crystal, symmetry, case, expt., theory, result
trigonal Al₃InP₃Sb, No. 156, -, -, GGA-PBEsol, wavenumber of the lowest-lying optical phonon at the Brillouin zone centre (negative if imaginary) 45.07 cm⁻¹
orthorhombic CuSnS₂, No. 53, -, -, r²SCAN+SOC, atomic volume 20.0 Å³/atom
tetragonal Al₄IrSrSi₂, No. 123, -, -, r²SCAN, density of states N(E) averaged over approximately EF ± 0.2 eV 0.210 states/eV per atom
orthorhombic PtPd₄La, No. 65, -, -, r²SCAN-L, density of states N(E) averaged over approximately EF ± 0.2 eV 0.740 states/eV per atom
orthorhombic Mo₄CoNb, No. 35, "biaxially strained by +2.4% in the (001) plane, cell otherwise fixed", -, MS0, density of states N(E) averaged over approximately EF ± 0.2 eV 0.727 states/eV per atom
orthorhombic In₆NPSb₄, No. 25, -, -, HSE, density of states N(E) averaged over approximately EF ± 0.4 eV 0.057 states/eV per atom
trigonal Ga₂Zn₂LuSr, No. 164, -, -, r²SCAN+rVV10, computed energy gap 0.00 eV
cubic TaTl₃S₄, No. 217, -, volume = 28.20 Å³/atom (diffraction), PET-OMat-S (machine-learned potential), atomic volume 30.3 Å³/atom